Simulation summary

Formula	Space group	System	Functional	Remark	Result	experiment
Cd2ZnSeTe2	I-4m2	+3.6% shear strain between [001] and [100]	PET-OMat-S+D3(BJ) (machine-learned potential)	-	ΔE vs. the undeformed cell 2.618 meV/atom; shear component of the stress tensor 0.792 GPa	-
Mn2FeGe	F-43m	-	r2SCAN+rVV10	-	cell volume per atom 12.5 A^3/atom	-
SrAuZn3	Fmm2	-	HSE12+SOC	-	calculated band gap Eg 0.00 eV	-
Al4 In1 N2 P3	R3m, No. 160	(10-10) biaxial strain, ε = +3%	r2SCAN	-	strain perpendicular to the (10-10) plane -2.107 %	-
ZrAl3-type Pd3In	I4/mmm, No. 139	(100) biaxial strain, ε = +1%	HSE06	without LO-TO splitting	highest optical phonon frequency at Γ 196 cm^-1	-
Cu1 La1 Mg1 P2	P3m1, No. 156	-	PBEsol	-	Debye temperature (elastic) 374.3 K	-
Ge3 N4 O2 Si1	P1, No. 1	-	r2SCAN	-	εs 6.8	-
Ag3 Rh4 Ti1	P4/mmm, No. 123	-	PBEsol	without LO-TO splitting	highest optical phonon frequency at Γ 226 cm^-1	-
SrLi2GeS2Se2	C2	+1% biaxial strain in the (001) plane	r2SCAN	-	longest Sr bond length in the first coordination shell 3.332 Å; strain perpendicular to the (001) plane -0.650 %	-
Al1 Cu2 Ga1 S3 Se1	P1, No. 1	-	PET-OMat-S (machine-learned potential)	-	cell volume per atom 19.7 A^3/atom	-
gallium nitride	P42/mnm, No. 136	-	HSE06	doubtful: it includes the strain energy of another functional's geometry	ΔHf -0.55 eV atom⁻¹	GaN (P63mc): formation enthalpy = -0.54 eV/atom
Ag1 Cu1 Se3 Si1	P21, No. 4	-	PET-OMat-S (machine-learned potential)	-	ΔHf -0.27 eV atom⁻¹	-
sinoite (disilicon dinitride oxide)	-	(001) biaxial strain, ε = +3%	HSE06	-	calculated band gap Eg 6.14 eV	-
Br6 Ca1 Pt1	R-3, No. 148	-	PBEsol	-	Debye temperature (elastic) 164.2 K	-
Hf2 Mg2 O7 Sr1	I4/mmm, No. 139	-	MACE-MPA-0 (machine-learned potential)	-	lowest q = 0 optical phonon frequency ν_opt (minus sign if imaginary) -61.41 cm^-1	-
Cd1 Hg1 S2	I-42d, No. 122	(100) biaxial strain, ε = +1.5%	SevenNet-0+D3(BJ) (machine-learned potential)	-	cell volume per atom 25.8 A^3/atom	-
La3Ni2Au	P4/mmm	-	MACE-MPA-0 (machine-learned potential)	-	cell volume per atom 24.0 A^3/atom	-
germanium carbide	P-6m2, No. 187	(0001) biaxial strain, ε = -2%	HSE06	-	calculated smallest valence-to-conduction band gap at the same k-point 2.904 eV	-
SrCaNBr	R3m	-	r2SCAN	-	average electron effective mass 0.56 m0	-
Al3 N1 P2	P3m1, No. 156	at 20 GPa	PBEsol	-	cell volume per atom 14.5 A^3/atom	-
Cd1 Mg1 Y2	P4mm, No. 99	-	LAK	-	cell volume per atom 28.4 A^3/atom	-
Ba3 O9 Sn1 Zr2	P-3m1, No. 164	-	r2SCAN+D3(BJ)-ATM	-	calculated smallest valence-to-conduction band gap at the same k-point 4.644 eV	-
Ag2 Cs1 K1 S4 Zr1	P2, No. 3	(010) biaxial strain, ε = +1.2%	r2SCAN	-	a 6.203 Å; b lattice parameter 6.071 Å; lattice parameter c 7.415 Å; density 3.874 g cm⁻³; avg. NN distance rNN 2.708 Å; shortest S–neighbor distance in the first coordination shell 2.423 Å	-
C1 Ge2 Si1	Pmm2, No. 25	-	PET-OMat-S (machine-learned potential)	doubtful: it relaxed to a cell whose proportions differ from the given one's by over 8%	cell volume per atom 16.3 A^3/atom	-
LuScV2O8	I-4	-	PBEsol	-	cell volume per atom 10.7 A^3/atom	-
Bi1 Ga4 N1 P2	Pmm2, No. 25	-	PET-OMAD-S (machine-learned potential)	without LO-TO splitting	highest optical phonon frequency at Γ 430 cm^-1	-
Cd1 Hg1 S1 Te1	Pmm2, No. 25	(001) biaxial strain, ε = -0.8%	PET-MAD-S 1.6 (machine-learned potential)	without LO-TO splitting	highest optical phonon frequency at Γ 254 cm^-1	-
Cs1 P3 Zn4	P4/mmm, No. 123	under uniaxial strain of +2.4% in the [001] direction, other dimensions fixed	PBEsol	-	ΔE vs. the undeformed cell 1.806 meV/atom; uniaxial stress σ (positive in tension) 1.382 GPa	-
YZrP2	C2/m	-	HSE06	-	cell volume per atom 20.1 A^3/atom	-
In2 S1 Se2	I41md, No. 109	-	LDA	-	hole conductivity effective mass (directional harmonic mean) 0.375 m0	-
TaNb2N5	Cmc21	-	HISS	-	calculated band gap Eg 2.43 eV	-
CsZn2BO3Cl2	R32	-	PBEsol	-	lowest q = 0 optical phonon frequency ν_opt (minus sign if imaginary) 35.56 cm^-1; direction-averaged optical dielectric constant 2.579; n∞ (orientational average) 1.606; birefringence (ne − no) -0.003	-